DFT results

Crystal  Space group  Case  Theory  Result  measured
1T-PtS2  P-3m1, #164  at 300 K  r²SCAN+rVV10  lattice thermal conductivity 89 W/mK; phonon thermal conductivity of the isotopically pure crystal 91 W/mK; lattice thermal conductivity at a grain size of 100 nm 30 W/mK; lattice thermal diffusivity αL 46 mm²/s; CV per unit volume 1.94 MJ/(m³ K); anharmonic linewidth/frequency (heat-capacity-weighted, %) 0.27  PtS2 (P-3m1): thermal conductivity 85.6 W/(m K) (film, 4 nm, in the basal plane, 295 K, optothermal Raman)
MnSmSbO  P4/nmm, #129  at 600 K  DFT (r2SCAN)  median free path of the heat carriers 10 nm; median phonon group velocity (heat-carrying modes) 2.0 km s⁻¹; median relaxation time of heat-carrying phonons 5.5 ps  -